Calculated properties

Calculations on terbium iron garnet (Tb₃Fe₅O₁₂) in Ia3̄d with HSE06+D3 yield a unit-cell parameter a of 12.316 Å. When Tb3Fe5O12 (Ia-3d) is measured, a = 12.436 Å (garnet, 298 K).
With revPBE+D3, we obtain for CsGdZnTe3 in Cmcm a unit-cell parameter a of 4.349 Å, a b lattice parameter of 16.690 Å and a cell length c of 11.573 Å. Experiment gives CsGdZnTe3 (Cmcm) a = 4.416, b = 16.715, c = 11.699 Å (153 K, X-ray diffraction, on the paper's own axes).
With RPBE, we obtain for AlB2-type lutetium diboride in P6/mmm a unit-cell parameter a of 3.257 Å and a cell length c of 3.726 Å. In experiments on it, a = 3.246, c = 3.704 Å (hexagonal).
Calculations on 1T-TiS2 in P-3m1 with r2SCAN0 yield a unit-cell parameter a of 3.419 Å and a cell length c of 6.033 Å. As measured, it has a = 3.407, c = 5.695 Å (CdI2 type, single crystal, X-ray diffraction).